Simulation summary

Task: estimate the PBEsol result for MnRb2Te2 in Ibam, No. 72.
Answer: lattice constant a 7.545 Å, lattice constant b 14.53 Å, lattice constant c 6.988 Å, density 4.171 g/cm³, mean distance to the nearest neighbour 3.094 Å and shortest distance from Te to its first shell of neighbours 2.719 Å
Measurements on MnRb2Te2 (Ibam) find a = 7.667, b = 14.571, c = 6.996 Å (diffraction, on the paper's own axes).

Task: estimate the rVV10 result for NbMoS3Se in Pm, No. 6.
Answer: volume 20 Å³/atom